First-principles data

When hexagonal Cs3As (P63cm, no. 185) is calculated with DFT (LDA), the volume is 41.7 A^3/atom. Measurements on Cs3As (P63cm) find a volume of 46.77 Å³/atom (293 K, diffraction).
When sanmartinite (ZnWO4) is calculated with vdW-DF2, the volume is 11.9 A^3/atom. Experimentally, it has a volume of 11.03 Å³/atom (diffraction).
We ran vdW-DF-cx on BaIrO3 (Pm-3m) and found that its volume is 12.9 A^3/atom. Measurements on it find a volume of 13.79 Å³/atom (diffraction).
We ran r2SCAN-L on anti-ReO3 Cu3N and found that its volume is 13.8 A^3/atom. Measurements on Cu3N (Pm-3m) find a volume of 13.87 Å³/atom (diffraction).
We ran MS2 on pyrophanite (MnTiO3) and found that its volume is 10.7 A^3/atom. When it is measured, the volume is 10.89 Å³/atom (diffraction).
When tetragonal PdPb2 (I4/mcm, no. 140) is calculated with BEEF-vdW, the volume is 25.4 A^3/atom. When PdPb2 (I4/mcm) is measured, the volume is 22.95 Å³/atom (diffraction).
We ran r2SCAN0 on 1T-NiTe2 and found that its volume is 23.7 A^3/atom. When NiTe2 (P-3m1) is measured, the volume is 22.94 Å³/atom (diffraction).
We ran DFT-PBE on C14 YOs2 (P63/mmc) and found that its volume is 18.1 A^3/atom.
When NbF5 (C2/m) is calculated with MS2, the volume is 15.8 A^3/atom. As measured, NbF5 (C2/m) has a volume of 14.72 Å³/atom (diffraction).
We ran vdW-DF-cx on trigonal Li2ZrF6 (P-31m, no. 162) and found that its volume is 11.3 A^3/atom. Experimentally, it has a volume of 11.09 Å³/atom (diffraction).
We ran r2SCAN-L on orthorhombic Pd2Ga (Pnma, no. 62) and found that its volume is 15.0 A^3/atom. When it is measured, the volume is 14.54 Å³/atom (diffraction).
We ran vdW-DF-cx on garnet-type Co3Al2Si3O12 and found that its volume is 9.4 A^3/atom. In experiments on it, the volume is 9.41 Å³/atom (diffraction).